Measurements on Cs2LiYCl6 (Fm-3m) find a band gap of 7.5 eV (estimate from optical spectroscopy). Calculations on elpasolite Cs2LiYCl6 in Fm-3m with GGA-PBE yield a theoretical bandgap of 4.94 eV.

With GFN1-xTB (tight binding), we obtain for orthorhombic Mo2SSe3 in Imm2 ((010) biaxial strain, ε = -1%) (remark: doubtful: it relaxed to a cell whose proportions differ from the given one's by over 8%) a theoretical bandgap of 0.98 eV.